First-principles data

Al₂Ga₄PAs₅ (space group Pm, No. 6), neutral Ga vacancy (V_Ga) (site 2 of 4), 24-atom cell by r2SCAN => calculated largest spacing between adjacent energy levels near the Fermi level 1.042 eV, calculated E_LUMO − E_HOMO 0.000 eV
Hf2Ti2S5Se3 (space group P3m1) by HSE06+D3(BJ) => calculated largest spacing between adjacent energy levels near the Fermi level 0.562 eV, calculated E_LUMO − E_HOMO 0.562 eV
rhombohedral AlLaO₃, Sc dopant on a La site (Sc_La), 1 in 8 by HSE06 => calculated largest spacing between adjacent energy levels near the Fermi level 5.609 eV, calculated E_LUMO − E_HOMO 5.609 eV; vs experiment: undoped AlLaO3 (R-3c): band gap = 5.6 eV (single crystal, optical measurement)
rhombohedral NbKO₃, In dopant on a Nb site (In_Nb), 1 in 7 by r2SCAN => calculated largest spacing between adjacent energy levels near the Fermi level 2.651 eV, calculated E_LUMO − E_HOMO 0.000 eV
Al₃GaIn₂Sb₆ (space group P3m1, No. 156) by B1WC => calculated largest spacing between adjacent energy levels near the Fermi level 0.808 eV, calculated E_LUMO − E_HOMO 0.808 eV
Al₃Ga₄N₇ (space group Cm, No. 8) by HISS => calculated largest spacing between adjacent energy levels near the Fermi level 5.037 eV, calculated E_LUMO − E_HOMO 5.037 eV
VCsS₂O₈ (space group P3̄, No. 147), neutral O vacancy (Vac_O) (4-fold site), 36-atom cell by LDA => calculated largest spacing between adjacent energy levels near the Fermi level 1.865 eV, calculated E_LUMO − E_HOMO 0.032 eV
Zn₂Rb₂OS₂ (space group C2/m, No. 12), neutral S vacancy (V_S), 28-atom cell by GAM => calculated largest spacing between adjacent energy levels near the Fermi level 1.437 eV, calculated E_LUMO − E_HOMO 1.437 eV